Simulation summary

1. cubic silicon pyrophosphate (Pa-3): r2SCAN0 (remark: without LO-TO splitting) highest-frequency Γ mode without LO–TO splitting 1408 1/cm [measured: highest zone-centre phonon 1234 cm⁻¹ (cubic, polycrystal, Ag mode, Raman spectroscopy)]
2. hexagonal Sc₃In: PBE+D3 net spin moment 0.4 Bohr magnetons per atom [measured: saturation moment per atom 0.03 μB]
3. LiAlSi2O6 (C2/c): revPBE+D3 atomic volume 10 A^3/atom [measured: volume 9.71 Å³/atom (293 K, diffraction)]
4. NbFeSb (F-43m): B3LYP Nb spin moment 0.00 Bohr magnetons, Fe spin moment 0.00 Bohr magnetons
5. gadolinium vanadate (GdVO₄) (I4₁/amd): PBE+D3 Gd spin moment 6.82 Bohr magnetons
6. B33 HfPt: LAK unit cell dimension a 3.401 angstrom, cell parameter along the b axis 10.406 angstrom, c 4.326 angstrom
7. fluorite-type strontium fluoride: DFT-PBE high-frequency dielectric constant 2.22 [measured: electronic permittivity 2.07 (fluorite, 80 K)]
8. zinc(II) selenide (ZnSe): B3LYP effective isotropic shear modulus μ 29.3 GPa, Young's modulus (isotropic average) 74.9 GPa, ν_iso 0.277, C11 81.1 GPa, C12 43.3 GPa, C13 43.3 GPa [measured: shear modulus 29.1 GPa, Young's modulus 69 GPa, Poisson's ratio 0.28 (zinc blende), C11 82.6 GPa (cubic), C12 50.2 GPa (cubic, single crystal, 298 K)]
9. pseudo-hollandite TlCr₅Se₈: PBE+D3 (remark: D3 may have made this false) E_f -0.6 eV atom⁻¹
10. alpha-strontium aluminate: RPBE unit cell dimension a 5.258 angstrom, cell parameter along the b axis 9.027 angstrom, c 8.654 angstrom, lattice angle β 93.52 ° [measured: a = 8.444, b = 8.822, c = 5.16 Å (298 K, powder diffraction, on the paper's own axes)]
11. chalcopyrite silver aluminium selenide, r2SCAN-optimized structure: PBEsol with ACBN0's U's calculated band gap E_g 2.1 eV [measured: band gap 2.55 eV (chalcopyrite)]
12. spinel cadmium chromium sulfide (Fd-3m), r2SCAN-optimized structure: r2SCAN with independent particles and HSE06's gap high-frequency dielectric constant 7.52 [measured: electronic permittivity 7.84 (spinel, 79 K)]